First-principles data

Formula, Space group, System, Theory, Result, lab value
Zr2S3Se, "C2/m, monoclinic", -, HSE06+D3, calculated minimum vertical band gap 1.589 eV, -
alpha-V2O5, Pmmn, -, HISS, calculated minimum vertical band gap 4.507 eV, "smallest direct gap 2.3 eV (powder, diffuse reflectance)"
Mo2RuTe4, "P-1, triclinic", -, DFT-HSE06, calculated minimum vertical band gap 0.541 eV; directional harmonic mean hole mass ⟨1/mh*⟩⁻¹ 0.346 m_e, -
digallium pentatelluride(101) surface, "I4/m, tetragonal", 5.1-Å-thick slab, DFT-HSE06, calculated minimum vertical band gap 1.722 eV, "Ga2Te5 (I4/m): smallest direct gap 1.36 eV (film, optical absorption corrected for scattering)"